Fe2PtPd (Cmmm) by DFT (LDA) => net moment 1.60 μB per atom
SnPb4Te5 (#139) by GFN1-xTB (tight binding) (remark: without LO-TO splitting) => top optical phonon 184 cm⁻¹
ZnTiO3 (R-3c) by mBJ => calculated smallest direct gap 3.326 eV [measured: ZnTiO3 (R-3): band gap = 3.1 eV]
α-HFeO2, +3% (010) biaxial strain, out-of-plane dimension fixed by DFT-PBE (remark: doubtful) => hole mass (harmonic mean over directions) 1.639 m_e, energy relative to the unstrained cell 8.209 meV/atom
rocksalt TiC by DFT (LDA) => volume 9.7 Å³ per atom [measured: volume = 10.13 Å³/atom (diffraction)]
KBa3Ru2O9 (P63/mmc) by DFT-HSE06 => largest spin moment on one atom 1.239 μB
InLiCl2 (#123), fixed LiAgCl2 cell by DFT-PBEsol => mean distance to the nearest neighbour 2.782 Å, mean distance from the In site to its 8 nearest neighbours 2.988 Å
niccolite (NiAs), P63/mmc symmetry prior to optimization by DFT-r2SCAN => energy of formation -0.29 eV per atom [measured: formation enthalpy = -72 kJ/mol (hexagonal, 298 K)]